DFT results

Ba2SrIn2O6 (I4/mmm, no. 139); r2SCAN meta-GGA; ΔE_f -2.45 eV atom⁻¹
trirutile Ta2VO6; r2SCAN meta-GGA; ΔE_rxn for sulfiding with H2S 0.26 eV per H₂S
kermesite (Sb2OS2) (P-1); r2SCAN+D4; volume 22.5 A^3/atom [measured: volume 22.01 Å³/atom (diffraction)]
AgCd3GaS5(021) slab (P1, no. 1); band alignment in G0W0 (on r2SCAN's bands) (remark: a learned potential puts a cut that couldn't be used 0.07 J/m² lower); ionization energy (G0W0) 7.04 eV; electron affinity χ of the lowest-energy surface from G_0W_0 4.74 eV
Mn4Fe3Ga2(011) slab (P-1, no. 2); r2SCAN meta-GGA; surface energy γ 1.64 J/m2
Fe2GeO4 (Fd-3m), double counting: following, kelvin: 600; PBEsol+DMFT at 600 K; magnetic-ion PDOS normalized to the total DOS at the poorer DMFT gap edge (0 when the gap is absent or determined by a wide band) 0.00 %
La5Sb3(10-10) slab (P63/mcm, no. 193); r2SCAN+rVV10; work function φ 3.47 eV
ZrSbSe (Immm); r2SCAN+rVV10; mass density 6.94 g/cm³; energy relative to the most stable decomposition products 16 meV per atom; E_coh per atom 4.93 eV atom⁻¹; Fermi-level density of states 0.16 per eV per atom
orthorhombic CaTiO3 (Pnma, no. 62); DD-r2SCANH; calculated band gap 4.32 eV [measured: band gap 3.4 eV (n-type)]
ordered Zr0.5Ti0.5N (R-3m, no. 166), fluorine interstitial (F_i); r2SCAN meta-GGA; binding energy E_b of one inserted F atom -0.62 eV; change in cell volume induced by one extra fluorine atom 12.5 Å³; F-induced change in net cell magnetic moment (one atom added) 0.00 μ_B
Mg7ReO6(O2)5 (P1, no. 1); PBE0 (remark: the magnetic order is undecided); total magnetic moment per atom 0.04 μ_B/atom
LiHgI3(010) slab (Cmc21, no. 36); r2SCAN+rVV10; ionization energy 6.66 eV
CrTeCl (P3m1, no. 156); r2SCAN+rVV10; mass density 4.81 g/cm³; energy relative to the most stable decomposition products 19 meV per atom; E_coh per atom 3.46 eV atom⁻¹
PrRh2Zn4 (P42/mnm, no. 136), neutral zinc vacancy (VZn), Zn-rich; r2SCAN meta-GGA; ΔE_f 1.17 eV
Mn3Sn2Ge (P6/mmm), interstitial B; r2SCAN meta-GGA; binding energy E_b of one inserted B atom -2.03 eV; change in cell volume induced by one extra boron atom 11.0 Å³; B-induced change in net cell magnetic moment (one atom added) 0.70 μ_B
K3VSe4 (I-42m, no. 121); r2SCAN meta-GGA; ΔE_f -1.13 eV atom⁻¹